Simulation summary

formula, symmetry, functional, result, measured
monoclinic C2N2S2, C2, r2SCAN+D4, total magnetic moment per atom 0.00 μB per atom, -
hexagonal Nb3TeI7, P63mc, r2SCAN+rVV10, volume 32.2 Å3/atom, -
CrF2, Im-3m, r2SCAN+U, volume 25.9 Å3/atom, CrF2 (P21/c): volume = 12.96 Å³/atom (diffraction)
monoclinic Sr2MgIrO6, C2/m, DFT (r2SCAN), heat of formation -2.32 eV/atom, -
hexagonal CeZnSi, P63/mmc, DFT (r2SCAN), largest atomic magnetic moment 1.04 μ_B; Js 0.23 T; absolute spin polarisation at the Fermi level 7 %; magnetic energy difference ΔE = E_other − EFM (lowest-energy other order) 34 meV per magnetic atom, -
rhombohedral LiVO3, R3c, DFT (r2SCAN), ρ_calc 3.73 g cm⁻³; formation energy ΔEcp relative to the most competing phases 26 meV atom⁻¹; energy of cohesion 5.46 eV/atom, "LiVO3 (monoclinic, C2/c): density = 3.0005 g/cm³"
hexagonal LaScGe3, P63/mmc, DFT (r2SCAN), volume 22.3 Å3/atom, -
orthorhombic Hf2Ni2OsIr3, Cmmm, DFT (r2SCAN), volume 14.5 Å3/atom, -